{"formula": "full-Heusler SnNi2Hf", "xc": "GAM", "electronic DOS in a window of about ±0.2 eV centered on the Fermi energy [states/eV per atom]": 0.513, "average Fermi velocity [10⁵ m/s]": 3.669, "orientationally averaged unscreened plasma frequency [eV]": 3.655, "product of resistivity and electron mean free path, averaged over directions [10⁻¹⁶ Ω m²]": 15.56}
{"formula": "orthorhombic InScY2N4", "sg": "#47", "xc": "MACE-MPA-0 (machine-learned potential)", "remark": "without LO-TO splitting", "highest phonon wavenumber at q = 0 (without LO–TO splitting) [cm^-1]": 565}
{"formula": "InSb-IV", "sg": "Cmcm", "xc": "PET-OMat-S (machine-learned potential)", "frequency of the lowest Γ-point optical mode (negative values denote imaginary frequencies) [cm^-1]": 12.19}
{"formula": "rhombohedral Zn2STe", "sg": "#160", "case": "sheared by +1.8% between the [0001] and [1-100] axes", "xc": "PBEsol", "frequency of the lowest Γ-point optical mode (negative values denote imaginary frequencies) [cm^-1]": 34.58}
{"formula": "rhombohedral Cd3HgS3Se", "sg": "#160", "xc": "SCAN", "mean atomic volume [A^3/atom]": 26.2}
{"formula": "tetragonal Co2LaSi2", "sg": "#139", "case": "lattice fixed to that of LaOs2Si2", "xc": "WC", "magnetization M [μB/atom]": 0.22}
{"formula": "trigonal In6P2AsSb3", "sg": "#156", "xc": "PET-OMat-S (machine-learned potential)", "mean atomic volume [A^3/atom]": 31.9}
{"formula": "tetragonal Mo5W2Al", "sg": "#139", "xc": "mBEEF", "electronic DOS in a window of about ±0.2 eV centered on the Fermi energy [states/eV per atom]": 0.683}
{"formula": "Hf2Ta2C3N", "sg": "Pmmm", "xc": "r2SCAN", "mean atomic volume [A^3/atom]": 11.6}
{"formula": "A-type Y2O3", "sg": "P-3m1", "case": "+0.75% uniaxial strain along [1-100]", "xc": "PBEsol", "frequency of the lowest Γ-point optical mode (negative values denote imaginary frequencies) [cm^-1]": 139.9, "κl,avg (300 K) [W/(m·K)]": 5.779, "κL (⊥ c, 300 K) [W/(m·K)]": 5.776, "lattice thermal conductivity in the c direction at 300 K [W/(m·K)]": 5.784, "direction-averaged lattice contribution to the thermal conductivity at 300 K with every element isotopically pure [W/(m·K)]": 5.781, "experiment": "Y2O3 (Ia-3): thermal conductivity 13.4 W/(m K) (single crystal, undoped); unstrained Y2O3 (cubic, Ia-3): thermal conductivity 14 W/(m K) (polycrystal, 300 K)"}
{"formula": "monoclinic SnZnLiNaSe4", "sg": "#7", "xc": "PBEsol+D3(BJ)", "calculated Eg^dir [eV]": 1.452}
{"formula": "antiperovskite PtMn3N", "xc": "BEEF-vdW", "remark": "not the ground state", "magnetization M [μB/atom]": 2.04}
{"formula": "SrO", "sg": "P42/mnm", "case": "on the lattice of BaO", "xc": "WC", "calculated electronic band gap [eV]": 2.14, "experiment": "unstrained SrO (Fm-3m): band gap 5.7 eV"}
{"formula": "YGaAl2N4", "sg": "Pmm2", "case": "+1.2% uniaxial strain along [010]", "xc": "HSE06", "frequency of the lowest Γ-point optical mode (negative values denote imaginary frequencies) [cm^-1]": 134.3}
{"formula": "trigonal Al2Mo3V3C4", "sg": "#156", "case": "lattice fixed to that of Ta3Mo3Al2C4", "xc": "PBEsol", "mean distance to the closest neighbouring atom [angstrom]": 2.219, "average nearest-neighbor distance at the 3-coordinate V site [angstrom]": 2.024}
{"formula": "rhombohedral KHCl2", "sg": "#166", "xc": "BEEF-vdW", "mean atomic volume [A^3/atom]": 32.0}
{"formula": "CaF2", "sg": "Fm-3m", "case": "+2% uniaxial strain along [110]", "xc": "r2SCAN", "density ρ [g/cm3]": 3.197, "mean distance to the closest neighbouring atom [angstrom]": 2.345, "min. Ca–1NN distance [angstrom]": 2.345, "maximum first-shell bond length around calcium [angstrom]": 2.379, "avg. transverse strain εT [%]": -0.590, "experiment": "unstrained CaF2 (fluorite, Fm-3m): density 3.2 g/cm³ (colorless)"}
{"formula": "InScGaY2N5", "sg": "Cm", "xc": "evGW@r²SCAN", "calculated electronic band gap [eV]": 2.50}
{"formula": "tetragonal RuAuCaSi2", "sg": "#119", "xc": "MACE-MPA-0 (machine-learned potential)", "mean atomic volume [A^3/atom]": 17.8}
{"formula": "tetragonal SnMnIn2S4", "sg": "#121", "xc": "PBEsol", "calculated electronic band gap [eV]": 0.00}
{"formula": "cubic InRh2Ru", "sg": "#225", "xc": "BLYP", "calculated electronic band gap [eV]": 0.00}
{"formula": "chalcopyrite CuBS2", "case": "(100) in-plane biaxial strain of +2.25%, no out-of-plane cell relaxation", "xc": "r²SCAN-L", "calculated electronic band gap [eV]": 2.03, "experiment": "CuBS2 (I-42d): optical gap 3.61 eV (at an unstated temperature, by diffuse reflectance, on a powder)"}
{"formula": "tetragonal AgPtTi", "sg": "#129", "xc": "HSE06", "mean atomic volume [A^3/atom]": 16.2}
{"formula": "tetragonal BeMgGeSiAs4", "sg": "#82", "case": "lattice fixed to that of MnBeGeSiAs4", "xc": "LDA", "calculated electronic band gap [eV]": 0.80}
{"formula": "ScAuTe2", "sg": "R3m", "xc": "r2SCAN", "formation energy [eV/atom]": -0.87}
{"formula": "trigonal Ga2Tl2S3Te", "sg": "#156", "xc": "HSE06+D3(BJ)", "calculated electronic band gap [eV]": 0.71}
{"formula": "tetragonal GaMn2AgTe4", "sg": "#121", "case": "lattice fixed to that of AgZn2GaTe4", "xc": "HSE06", "largest on-site spin moment [μ_B]": 4.604}
{"formula": "cubic Cu4ZrLi", "sg": "#216", "case": "sheared by +1.5% between the [110] and [001] axes", "xc": "r2SCAN", "electronic DOS in a window of about ±0.2 eV centered on the Fermi energy [states/eV per atom]": 0.553, "strain energy [meV per atom]": 0.658, "τ [GPa]": 0.991}
{"formula": "3R-NbSe2", "sg": "R3m", "xc": "vdW-DF2", "electronic DOS in a window of about ±0.4 eV centered on the Fermi energy [states/eV per atom]": 0.795}
{"formula": "monoclinic NiV4", "sg": "#12", "xc": "LDA", "remark": "doubtful: it includes the strain energy of another functional's geometry", "formation energy [eV/atom]": -0.06}
{"formula": "tetragonal SnZnAgTi", "sg": "#99", "xc": "PET-OMAD-S (machine-learned potential)", "elastic stiffness c11 [GPa]": 141.6, "elastic stiffness c12 [GPa]": 74.64, "elastic stiffness c13 [GPa]": 76.15, "elastic stiffness c33 [GPa]": 121.5, "elastic stiffness c44 [GPa]": -14.14}
{"formula": "tetragonal Al2ScN3", "sg": "#119", "case": "ε_[100] = -0.75%, uniaxial", "xc": "GAM", "strain energy [meV per atom]": 0.324, "longitudinal stress in uniaxial tension (+) or compression (−) [GPa]": -1.878}